{"compound": "tetragonal SrAuIn2Ge", "space_group": "I4mm", "system": "[110] axis strained uniaxially by +0.5%", "method": "HSE", "remark": "without LO-TO splitting", "ω_max(Γ) [cm-1]": 210}
{"compound": "triclinic SeTe2", "space_group": "P1", "system": "-1% (001) biaxial strain", "method": "r²SCAN+D3(BJ)", "remark": "without LO-TO splitting", "ω_max(Γ) [cm-1]": 176}
{"compound": "tetragonal HfCuSn", "space_group": "P4/nmm", "method": "GGA-PBEsol", "remark": "without LO-TO splitting", "ω_max(Γ) [cm-1]": 213}
{"compound": "LiI", "space_group": "P-3m1", "system": "+1% uniaxial strain along [1-100]", "method": "LDA", "remark": "without LO-TO splitting", "ω_max(Γ) [cm-1]": 306, "expt.": "LiI (Fm-3m): highest zone-centre phonon 144 cm⁻¹ (film, far-infrared transmission)"}
{"compound": "trigonal RuOF", "space_group": "P3m1", "method": "rVV10", "remark": "without LO-TO splitting", "ω_max(Γ) [cm-1]": 502}
{"compound": "2H-tungsten telluride", "system": "+2.4% (0001) biaxial strain", "method": "rVV10", "remark": "without LO-TO splitting", "ω_max(Γ) [cm-1]": 225}
{"compound": "TaB", "space_group": "Cmcm", "system": "+3% shear strain between [100] and [010]", "method": "r²SCAN", "remark": "without LO-TO splitting", "ω_max(Γ) [cm-1]": 604}
{"compound": "cubic perovskite BaMoO3", "space_group": "Pm-3m", "system": "-3% uniaxial strain along [111], other dimensions held", "method": "HSE12s+SOC", "remark": "without LO-TO splitting", "ω_max(Γ) [cm-1]": 603}
{"compound": "chalcopyrite copper indium disulfide", "space_group": "I-42d", "system": "+3% (001) biaxial strain", "method": "PET-MAD-S 1.6 (machine-learned potential)", "remark": "without LO-TO splitting", "ω_max(Γ) [cm-1]": 304, "expt.": "unstrained CuInS2 (I-42d): highest zone-centre phonon 328 cm⁻¹ (infrared spectroscopy)"}
{"compound": "tetragonal BaPtSn2Si", "space_group": "I4mm", "method": "PET-OMat-S (machine-learned potential)", "remark": "without LO-TO splitting", "ω_max(Γ) [cm-1]": 311}
{"compound": "monoclinic MgZn4Te2Se3", "space_group": "Cm", "method": "PET-OMAD-S (machine-learned potential)", "remark": "without LO-TO splitting", "ω_max(Γ) [cm-1]": 293}
{"compound": "trigonal SnMoS3Te", "space_group": "P3m1", "method": "HSE06+D3(BJ)", "remark": "without LO-TO splitting", "ω_max(Γ) [cm-1]": 470}
{"compound": "tetragonal LiHg2AlSe4", "space_group": "I-4", "system": "+2% (110) biaxial strain", "method": "GGA-PBEsol", "remark": "without LO-TO splitting", "ω_max(Γ) [cm-1]": 352}
{"compound": "rhombohedral InGa5ScN7", "space_group": "R3m", "method": "GGA-PBEsol", "remark": "without LO-TO splitting", "ω_max(Γ) [cm-1]": 711}
{"compound": "monoclinic Sr3Ca3GeO8", "space_group": "C2/m", "system": "+1.5% (001) biaxial strain", "method": "GGA-PBEsol", "remark": "without LO-TO splitting", "ω_max(Γ) [cm-1]": 517}
{"compound": "rhombohedral CsFeF6", "space_group": "R-3m", "method": "GGA-PBEsol", "remark": "without LO-TO splitting", "ω_max(Γ) [cm-1]": 667}
{"compound": "Al2PSb", "space_group": "C2/m", "method": "HSE12s", "remark": "without LO-TO splitting", "ω_max(Γ) [cm-1]": 320}
{"compound": "monoclinic ZnCdSn2P2As2", "space_group": "C2", "system": "uniaxial [001] strain of +3%, laterally clamped", "method": "GGA-PBEsol", "remark": "without LO-TO splitting", "ω_max(Γ) [cm-1]": 310}
{"compound": "tetragonal ScAlN2", "space_group": "P4/mmm", "system": "biaxially strained by +1.6% in the (001) plane, cell otherwise fixed", "method": "N12", "remark": "without LO-TO splitting", "ω_max(Γ) [cm-1]": 615}
{"compound": "monoclinic ScTeBr", "space_group": "C2/m", "method": "rVV10", "remark": "without LO-TO splitting", "ω_max(Γ) [cm-1]": 275}
{"compound": "LaAu5F8", "space_group": "I-4m2", "system": "on the lattice of LaAg5F8", "method": "r²SCAN", "remark": "without LO-TO splitting", "ω_max(Γ) [cm-1]": 440}
{"compound": "tetragonal TiNb2Ga", "space_group": "P4_2/mmc", "method": "MACE-MPA-0 (machine-learned potential)", "remark": "without LO-TO splitting", "ω_max(Γ) [cm-1]": 272}
{"compound": "wurtzite indium(III) phosphide", "space_group": "P6_3mc", "method": "HSE", "remark": "without LO-TO splitting", "ω_max(Γ) [cm-1]": 336, "expt.": "InP (zinc blende (B3), F-43m): highest zone-centre phonon 306.9 cm⁻¹ (confocal micro-Raman)"}
{"compound": "monoclinic K2AcSbSe4", "space_group": "P2/m", "system": "lattice parameters set to K2AcSbTe4 values", "method": "GGA-PBEsol", "remark": "without LO-TO splitting", "ω_max(Γ) [cm-1]": 139}
{"compound": "monoclinic BaC2N2Se2", "space_group": "C2/c", "method": "GGA-PBEsol", "remark": "without LO-TO splitting", "ω_max(Γ) [cm-1]": 2036}
{"compound": "MoPtO4", "space_group": "I41md", "system": "on the lattice of MnPtO4", "method": "r²SCAN", "remark": "without LO-TO splitting", "ω_max(Γ) [cm-1]": 839}
{"compound": "orthorhombic Si2Ge3C", "space_group": "Imm2", "system": "at 10 GPa", "method": "SevenNet-0 (machine-learned potential)", "remark": "doubtful: it relaxed to a cell whose proportions differ from the given one's by over 8%; without LO-TO splitting", "ω_max(Γ) [cm-1]": 643}
{"compound": "orthorhombic HfSn2GeO8", "space_group": "Cmmm", "method": "GGA-PBEsol", "remark": "without LO-TO splitting", "ω_max(Γ) [cm-1]": 773}
{"compound": "orthorhombic ScGe2 (scandium digermanide)", "space_group": "Cmcm", "system": "[001] axis strained uniaxially by +1.2%", "method": "r²SCAN", "remark": "without LO-TO splitting", "ω_max(Γ) [cm-1]": 267}
{"compound": "orthorhombic CsMgAuSe2", "space_group": "Cmme", "method": "GGA-PBEsol", "remark": "without LO-TO splitting", "ω_max(Γ) [cm-1]": 327}
{"compound": "InN (indium(III) nitride)", "method": "GFN1-xTB (tight binding)", "remark": "without LO-TO splitting", "ω_max(Γ) [cm-1]": 432, "expt.": "InN (F-43m): highest zone-centre phonon 457 cm⁻¹ (film, Raman scattering)"}
{"compound": "BaSrAuAg", "space_group": "F-43m", "method": "GGA-PBEsol", "remark": "without LO-TO splitting", "ω_max(Γ) [cm-1]": 108}